Formula & Symmetry & System & Theory & Result & experiment \\
\hline
V$_{11}$Ru & C2/m & Fe substituting for vanadium (Fe$_{V}$) (site 3 of 5), substitution level 1/22 & PBEsol & lattice constant a 7.218 Å; lattice constant b 12.44 Å; lattice constant c 4.171 Å; mean distance from the doped site to its 8 nearest neighbours 2.527 Å; change in volume per atom -1.210 % & - \\
RhCo$_{5}$Al$_{6}$ & P4/mmm & Zn substituting for Al (ZnAl) (site 1 of 3), substitution level 1/24 & r²SCAN & lattice constant a 2.854 Å; lattice constant c 17.09 Å; mean distance from the doped site to its 8 nearest neighbours 2.472 Å; change in volume per atom 0.013 % & - \\
TiNi$_{6}$Ga & P4/mmm & - & r²SCAN & lattice constant a 3.571 Å; lattice constant c 7.027 Å; density 8.707 g/cm³; mean distance to the nearest neighbour 2.499 Å; mean distance from Ga to its 12 nearest neighbours 2.504 Å & - \\
HgZnC$_{4}$N$_{4}$Se$_{4}$ & P1 & - & HSE06 & lattice constant a 11.35 Å; lattice constant c 5.365 Å & - \\
LiCu$_{3}$TiTe$_{4}$ & P$\bar{4}$3m & - & r²SCAN & lattice constant a 6.089 Å; density 5.561 g/cm³; mean distance to the nearest neighbour 2.615 Å; mean distance from Ti to its 4 nearest neighbours 2.597 Å & a = 5.983 Å (single crystal, 293 K, single-crystal X-ray diffraction) \\
thortveitite-type In$_{2}$Si$_{2}$O$_{7}$ & - & Rh substituting for Si (RhSi), substitution level 1/6 & r²SCAN & lattice constant a 6.674 Å; lattice constant b 8.717 Å; lattice constant c 4.756 Å; mean distance from the doped site to its 4 nearest neighbours 1.914 Å; change in volume per atom 2.074 % & - \\
V$_{3}$CoGaSe$_{8}$ & R3m & P substituting for Se (P$_{Se}$) (next to 1 Ga and 3 V), substitution level 1/16 & PBEsol & lattice constant a 7.006 Å; lattice constant c 17.16 Å; mean distance from the doped site to its 4 nearest neighbours 2.447 Å; change in volume per atom -0.780 % & - \\
NiAl$_{2}$O$_{4}$ & Fd$\bar{3}$m & Ge substituting for Al (GeAl), substitution level 1/16 & r²SCAN & lattice constant a 8.100 Å; mean distance from the doped site to its 6 nearest neighbours 1.915 Å & - \\